Simulation summary

formula & space group & system & experiment & functional & remark & result \\
\hline
S2Se2TaW & P3m1 & (0001) biaxial strain, ε∥ = +3%, ε⊥ = 0 & - & HSE06+D3(BJ) & - & density of states within about 0.2 eV of the Fermi energy 0.358 states/eV per atom; elastic strain energy 27.96 meV atom⁻¹; mean in-plane stress σ∥ (positive = tensile) 7.702 GPa \\
Cl4NaOTa & C2 & under biaxial strain of -0.8% in the (100) plane & - & DFT-LDA & - & elastic strain energy 1.607 meV atom⁻¹; mean in-plane stress σ∥ (positive = tensile) -1.479 GPa \\
PRu2Si & P4/mmm & - & - & GGA-PBEsol & doubtful & mean carrier speed at the Fermi energy 4.602 10⁵ m/s \\
HgPb7Te8 & Pmmm & - & - & PET-OMAD-S (machine-learned potential) & - & volume 32.7 Å3/atom \\
CdIn2O6Si & R-3 & - & - & SCAN & doubtful: it includes the strain energy of another functional's geometry & formation enthalpy -1.96 eV per atom \\
CGe3Si2Sn2 & Amm2 & -3% [001] uniaxial strain & - & r²SCAN & without LO-TO splitting & highest phonon wavenumber at q = 0 (without LO–TO splitting) 535 cm-1 \\
AuPd3 & I4/mmm & - & - & r2SCAN+D3(BJ) & - & density of states within about 0.2 eV of the Fermi energy 1.487 states/eV per atom; mean carrier speed at the Fermi energy 2.508 10⁵ m/s \\
CSnTi3 & Pm-3m & - & - & GGA-PBEsol & - & volume 14.8 Å3/atom \\
CsLi2P & Pmmn & - & - & DD-RSH-CAM & - & theoretical minimum direct band gap 2.044 eV \\
Pt2S2Se4Zr & C2/m & - & - & rev-vdW-DF2 & doubtful: it includes the strain energy of another functional's geometry & formation enthalpy -0.68 eV per atom \\
BN & F-43m & +2.4% uniaxial strain along [001] & unstrained BN (cubic, F-43m): density = 3.48 g/cm³ (theoretical full density) & r²SCAN & - & density 3.439 g/cm³; average nearest-neighbor distance ⟨dNN⟩ 1.573 Å; shortest B–X distance (X in the first shell) 1.573 Å; maximum distance from B to its first-shell neighbors 1.573 Å; average lateral strain -0.388 % \\
Ag4Cl5Na & I4/mmm & - & - & MVS & - & electron band mass 0.34 m_0 \\
Cr2MoPt3Rh6 & C2/m & - & - & GAM & - & theoretical E_gap 0.00 eV \\
Cr2FeO6Sn & R3 & - & - & r²SCAN & - & minimum optical phonon frequency ω_min at the Γ point (imaginary modes negative) -475.7 cm-1 \\
CuTi5 & Cmmm & - & - & HSE & - & theoretical E_gap 0.00 eV \\
Bi2O2Se (bismuth oxyselenide) & I4/mmm & under biaxial strain of +3% in the (110) plane & - & GGA-PBEsol & without LO-TO splitting & highest phonon wavenumber at q = 0 (without LO–TO splitting) 446 cm-1 \\
Rb2NaP & P63/mmc & +1.5% biaxial strain in the (0001) plane, other dimensions held & - & rSCAN & - & elastic strain energy 1.576 meV atom⁻¹; mean in-plane stress σ∥ (positive = tensile) 0.618 GPa \\
TaTiZn & P4/nmm & - & - & GGA-PBEsol & - & bulk modulus 135 GPa \\
La2HfZrN2O4 & C2 & - & - & r²SCAN & without LO-TO splitting & highest phonon wavenumber at q = 0 (without LO–TO splitting) 827 cm-1 \\
BiMg2O6Sb & R-3 & - & - & PBEsol+U+D3(BJ) & - & elastic constant C13 94.07 GPa; elastic constant C33 244.6 GPa; elastic constant C44 76.35 GPa; Poisson's ratio (Hill) 0.278; polycrystalline longitudinal sound velocity 6.350 km/s; shear sound speed (polycrystalline) 3.520 km/s \\
AlCTi2 & R-3m & under biaxial strain of -1.5% in the (11-20) plane & - & PET-OMat-S (machine-learned potential) & without LO-TO splitting & highest phonon wavenumber at q = 0 (without LO–TO splitting) 672 cm-1 \\
PdAl2 & Fm-3m & - & - & optPBE-vdW & - & volume 17.6 Å3/atom \\
In3GaSbAs3 & R3m & - & - & PET-OMat-S (machine-learned potential) & - & volume 29.7 Å3/atom \\
GeNTi2 & P63/mmc & - & - & PBEsol+DMFT & - & largest long-lived d-shell local moment in the paramagnetic state 0.095 μB; max. d-shell μ_inst 1.560 μB; ratio of the quasiparticle effective mass to the band mass 1.171 \\
BrCsF2Sn & Cm & +1.5% [010] uniaxial strain & - & GGA-PBEsol & - & elastic strain energy 0.392 meV atom⁻¹; stress along the uniaxial loading direction (positive for tension) 0.276 GPa \\
K3Ag3AsP & R3m & - & - & PET-MAD-S 1.6 (machine-learned potential) & - & VRH shear modulus G 11.12 GPa; modulus of elasticity (Hill average) 29.25 GPa; highest Γ-point phonon frequency of the simulation cell 308.8 cm-1; formation energy referenced to the R-3m phases of K3Ag3P2 and K3Ag3As2 0.931 meV atom⁻¹; Poisson's ratio (Hill) 0.316; polycrystalline longitudinal sound velocity 3.140 km/s \\
AgMg2Pt & Fm-3m & - & - & PET-OMAD-S (machine-learned potential) & - & volume 16.4 Å3/atom \\
RhInSn & Ima2 & - & - & r²SCAN & - & volume 19.8 Å3/atom \\
AgCNS & Pnnm & under biaxial strain of -0.75% in the (001) plane & unstrained AgCNS (Pnnm): volume = 20.16 Å³/atom (diffraction) & HSE & - & volume 21.9 Å3/atom \\
Ni3Pt & R-3m & - & - & HSE12 & - & density of states within about 0.4 eV of the Fermi energy 0.300 states/eV per atom; spin polarization near the Fermi level -46.22 %; largest atomic spin magnetic moment 1.258 μB \\
N3NbTiZr & P-3m1 & - & - & r2SCAN+rVV10 & - & density of states within about 0.4 eV of the Fermi energy 0.294 states/eV per atom \\
Mg3SeTe2 & I-4m2 & - & - & HSE06@PBE & - & theoretical E_gap 2.97 eV \\